PBE predicts that spinel cadmium ferrite has a lattice constant a of 8.779 Å. In experiments on CdFe2O4 (Fd-3m), a = 8.68 Å (spinel structure). SCAN gives Nb2CAs MAX phase a volume of 14.3 Å³ per atom. PBEsol gives monoclinic BaSnS2 in P2_1/c a formation energy of -1.34 eV per atom. vdW-DF3-opt2 gives schafarzikite (FeSb2O4) (remark: the same as without the splitting, since it is a metal in vdW-DF3-opt2) a highest phonon at Γ with LO-TO splitting of 629 cm⁻¹. BEEF-vdW predicts that monoclinic Pb2NbO2(SeO3)2Cl in P2_1 has a theoretical band gap of 2.48 eV. Experiment gives Pb2NbO2(SeO3)2Cl (monoclinic) a band gap of 3.67 eV. HSEsol gives cubic CeSn3 in Pm-3m a lattice constant a of 4.695 Å. Experiment gives it a = 4.721 Å. revPBE+D3 predicts that orthorhombic lithium perchlorate (LiClO4) in Pnma has a volume of 12.2 Å³ per atom. Experimentally, it has a volume of 12.05 Å³/atom (diffraction). RPBE gives orthorhombic perovskite samarium scandate an isotropic shear modulus of 76.9 GPa, an isotropic Young's modulus of 197 GPa, an isotropic Poisson's ratio of 0.279, an elastic constant C11 of 276 GPa, an elastic constant C12 of 102 GPa and an elastic constant C13 of 105 GPa. LDA predicts that C15 GdIr2 has a lattice constant a of 7.460 Å. In experiments on it, a = 7.55 Å (C15 Cu2Mg type). rev-vdW-DF2 predicts that cubic indium arsenide in F-43m has a TO phonon at Γ of 203 cm⁻¹. Experiment gives InAs (F-43m) a zone-centre TO phonon of 6.57 THz (cubic). BLYP predicts that rock-salt thulium arsenide has a formation energy of -1.50 eV per atom. In experiments on it, the formation enthalpy is -72.8 kcal/mol (NaCl structure). HSEsol gives M-type hexaferrite BaFe12O19 a theoretical least direct gap of 3.00 eV.